DFT results

Compound & Space group & System & Theory & Remark & Result & experiment \\
\hline
InGaNSb & R3m & - & optB88-vdW & doubtful & mean Fermi velocity 4.139 10⁵ m/s & - \\
rock-salt HgO & - & - & PBE+D3(BJ) & - & mean Fermi velocity 3.212 10⁵ m/s; energy relative to the Pnma structure 158.1 meV/atom & - \\
B3 HfN & - & external pressure of 5 GPa & PBEsol & doubtful & mean Fermi velocity 7.606 10⁵ m/s & - \\
WMn$_2$Sn & #225 & - & LDA & - & mean Fermi velocity 2.769 10⁵ m/s & - \\
La$_2$ScCr & #25 & - & LDA & doubtful & mean Fermi velocity 1.854 10⁵ m/s & - \\
InBi & #59 & -2% isotropic strain within the (001) plane & RPBE+D3 & doubtful & mean Fermi velocity 10.29 10⁵ m/s & - \\
In$_2$Pb & #225 & fixed Mg$_2$Pb cell & PBE & - & mean Fermi velocity 9.781 10⁵ m/s & - \\
alpha′-Ag$_3$In & #221 & - & WC & - & mean Fermi velocity 12.26 10⁵ m/s; shear modulus (Hill average) 26.74 GPa; Young's modulus (Hill average) 73.89 GPa; elastic constant C11 117.8 GPa; elastic constant C12 97.23 GPa; elastic constant C44 49.53 GPa & Ag3In (alloy, P63/mmc): Young's modulus = 82.3 GPa (303 K, nanoindentation) \\
Mo2CoAl & F-43m & - & PBEsol & - & mean Fermi velocity 2.085 10⁵ m/s & - \\
B2 IrAl & #221 & - & PBEsol & - & mean Fermi velocity 4.584 10⁵ m/s & - \\
AuAlO$_2$ & #156 & - & PBEsol & - & mean Fermi velocity 1.476 10⁵ m/s & - \\
Te & #12 & - & PBEsol & - & mean Fermi velocity 7.613 10⁵ m/s; energy relative to the P3221 structure 21.21 meV/atom & - \\
L12 TiPd$_3$ & #221 & - & PBEsol & - & mean Fermi velocity 2.515 10⁵ m/s; shear modulus (Hill average) 102.3 GPa; Young's modulus (Hill average) 263.9 GPa; elastic constant C11 307.3 GPa; elastic constant C12 159.2 GPa; elastic constant C44 127.1 GPa & - \\
NbP & P63/mmc & - & PBEsol & doubtful & mean Fermi velocity 3.084 10⁵ m/s & - \\
W2Ta & P-3m1 & on the lattice of W2Mo & LDA (VWN) & doubtful & mean Fermi velocity 7.868 10⁵ m/s & - \\
NbAg & P63/mmc & on the lattice of NbCu & LDA & - & mean Fermi velocity 3.001 10⁵ m/s & - \\
HfTiN2 & P-6m2 & - & rSCAN & doubtful & mean Fermi velocity 3.999 10⁵ m/s & - \\
VTiSi$_2$ & #65 & uniaxially strained by +1.5% along [001] & PBEsol & doubtful & mean Fermi velocity 3.260 10⁵ m/s & - \\
Pd2InSn & P4/mmm & - & PBEsol & - & mean Fermi velocity 8.348 10⁵ m/s & - \\
CaTl$_3$ & #221 & - & LDA & doubtful & mean Fermi velocity 8.316 10⁵ m/s & - \\
Ru & P63/mmc & - & r2SCAN & - & mean Fermi velocity 5.329 10⁵ m/s & - \\
L12 Ni3Fe & Pm-3m & - & SCAN & doubtful & mean Fermi velocity 3.909 10⁵ m/s & - \\
NiHgZn$_2$ & #123 & - & PBE & doubtful & mean Fermi velocity 7.029 10⁵ m/s & - \\
AuSn$_2$ & #225 & fixed IrSn$_2$ cell & LDA & doubtful & mean Fermi velocity 9.946 10⁵ m/s & - \\
hexagonal close-packed Re & - & +0.75% isotropic strain within the (0001) plane & LDA & doubtful & mean Fermi velocity 5.029 10⁵ m/s & - \\
orthorhombic Sn₂AsBr & #38 & pressurized to 2 GPa & LDA & - & mean Fermi velocity 5.047 10⁵ m/s & - \\
SnAl$_3$ & #65 & - & PBEsol & doubtful & mean Fermi velocity 11.17 10⁵ m/s & - \\
AgGaO$_2$ & #123 & - & PBE+D3(BJ) & - & mean Fermi velocity 1.985 10⁵ m/s; shear modulus (Hill average) 23.90 GPa; Young's modulus (Hill average) 66.90 GPa; elastic constant C11 267.3 GPa; elastic constant C12 164.6 GPa; elastic constant C13 51.74 GPa & - \\
PdIr & R-3m & +1.2% biaxial strain in the (0001) plane & PBEsol & - & mean Fermi velocity 4.079 10⁵ m/s; energy relative to the unstrained cell 7.162 meV/atom; mean in-plane stress, positive in tension 6.534 GPa & - \\
sphalerite-type CuF & - & - & PBE & - & mean Fermi velocity 1.125 10⁵ m/s & - \\
MnCoPtNi & #47 & - & r2SCAN & doubtful & mean Fermi velocity 4.755 10⁵ m/s & - \\
SnGe & #13 & - & r2SCAN & doubtful & mean Fermi velocity 10.46 10⁵ m/s & - \\